Simulation summary

[PET-OMAD-S (machine-learned potential)] HfV3Si4 (space group Pm): bulk modulus = 168 GPa
[DFT-LDA] body-centered cubic molybdenum: bulk modulus = 295 GPa; vs measured: bulk modulus = 273 GPa (bcc, powder, 300 K, synchrotron XRD in diamond anvil cell)
[MACE-MPA-0 (machine-learned potential)] CoPdB (space group Ima2): bulk modulus = 208 GPa
[GGA-PBE] CsRbFCl (space group P4mm): bulk modulus = 13 GPa